Simulation summary

1. ilmenite nickel(II) titanate: PBEsol (remark: not the ground state) net magnetic moment μ 0.40 Bohr magnetons per atom [lab value: saturation moment per atom = 0.446 μB (in a saturating field, 1.5 K, pulsed-field magnetisation)]
2. PtNi5 in P-6m2, lattice fixed to that of CoNi5: r2SCAN net magnetic moment μ 0.63 Bohr magnetons per atom
3. GdVO4 (gadolinium vanadate) in P4/nbm: optB86b-vdW+U+SOC net magnetic moment μ 1.16 Bohr magnetons per atom
4. YVOSe2 in C2/m, at 10 GPa: PBEsol+SOC net magnetic moment μ 0.39 Bohr magnetons per atom
5. NdOF in P4/nmm: PBEsol net magnetic moment μ 1.00 Bohr magnetons per atom
6. PbVO2H in P4/mmm, lattice fixed to that of BaVO2H: r2SCAN+rVV10 net magnetic moment μ 0.40 Bohr magnetons per atom
7. Cu2NiSiO4 in P2/m: r2SCAN+SOC net magnetic moment μ 0.25 Bohr magnetons per atom
8. CdAg2VS4 in I-4: PBEsol net magnetic moment μ 0.12 Bohr magnetons per atom
9. La2MnO2 in I4/mmm: r2SCAN (remark: not the ground state; doubtful: it relaxed to a cell whose proportions differ from the given one's by over 8%) net magnetic moment μ 1.18 Bohr magnetons per atom
10. CrCuTe4 in P2/m, (100) biaxial strain, ε = +3%: MS0 net magnetic moment μ 0.49 Bohr magnetons per atom
11. Y3LuCo4C4 in I-42m: BEEF-vdW net magnetic moment μ 0.16 Bohr magnetons per atom
12. Ni2SiO4 (nickel(II) orthosilicate) in Fd-3m, (111) biaxial strain, ε = +3%: r2SCAN0 net magnetic moment μ 0.57 Bohr magnetons per atom
13. PrIrSi in P4/nmm: LDA+SOC (remark: 4f moments left out) net magnetic moment μ 0.00 Bohr magnetons per atom
14. CaIr2O6 in P-31m, lattice fixed to that of BaIr2O6: r2SCAN net magnetic moment μ 0.44 Bohr magnetons per atom
15. AgMn2GaTe4 in I-42m: PBEsol+SOC net magnetic moment μ 0.00 Bohr magnetons per atom
16. Ni3Pb in Pm-3m, lattice fixed to that of Pt3Pb: HSE06 net magnetic moment μ 0.50 Bohr magnetons per atom
17. VFe2 in I4/mmm: PBEsol (remark: doubtful) net magnetic moment μ 1.06 Bohr magnetons per atom
18. Fe2CoGe in F-43m: r2SCAN net magnetic moment μ 1.48 Bohr magnetons per atom [lab value: saturation moment per atom = 1.35 μB (polycrystal, 5 K, SQUID magnetometry at 5 T)]
19. Y6Al2CrN3 in C2/m: HSEsol (remark: not the ground state) net magnetic moment μ 0.41 Bohr magnetons per atom
20. Mg2MnI6 in C2/m: PBEsol+SOC net magnetic moment μ 0.55 Bohr magnetons per atom
21. MnFe2Co in I4/mmm: PBEsol (remark: doubtful) net magnetic moment μ 0.49 Bohr magnetons per atom
22. CuAgCoBr4 in I-4, +3% [110] uniaxial strain, lateral dimensions fixed: PBEsol net magnetic moment μ 0.43 Bohr magnetons per atom
23. Pd2CoAu in P4/mmm: r2SCAN net magnetic moment μ 0.66 Bohr magnetons per atom
24. Ru2Si3 (ruthenium sesquisilicide) in I4/mmm: PBEsol+SOC net magnetic moment μ 0.14 Bohr magnetons per atom